Simulation summary

TiAu5 in P-62m / PET-OMat-S (machine-learned potential) / formation enthalpy -0.22 eV/atom
BaAgGa3 in I4mm, +2.4% (001) biaxial strain / r²SCAN+D3(BJ) / volume per atom 23.1 Å³ per atom
Ba2Ag in Amm2 / GGA-PBEsol / isotropic Poisson ratio (VRH) 0.294 / polycrystalline P-wave velocity 2.436 km/s / polycrystalline shear wave velocity 1.316 km/s / θD from the mean sound velocity 123.6 K
ordered Zr0.5Hf0.5Ga3 in P4/mmm / PET-OMat-S (machine-learned potential) / volume per atom 17.4 Å³ per atom
Al3PBiSb in P3m1 / r²SCAN (remark: without LO-TO splitting) / maximum zone-center phonon frequency (no LO-TO splitting) 431 cm^-1
TaV2C2 in Immm / HSE / density of electronic states g(E) within roughly 0.2 eV on either side of the Fermi level 0.302 states/eV per atom / G_VRH 135.4 GPa / E_Hill 345.7 GPa / isotropic Poisson ratio (VRH) 0.276 / polycrystalline P-wave velocity 6.933 km/s / polycrystalline shear wave velocity 3.855 km/s
RuSn2 in I4/mcm / PET-OMat-S (machine-learned potential) / volume per atom 20.1 Å³ per atom; vs expt.: volume 19.37 Å³/atom (diffraction)
ordered Si0.5Sn0.5 in Pmna / r²SCAN / volume per atom 26.6 Å³ per atom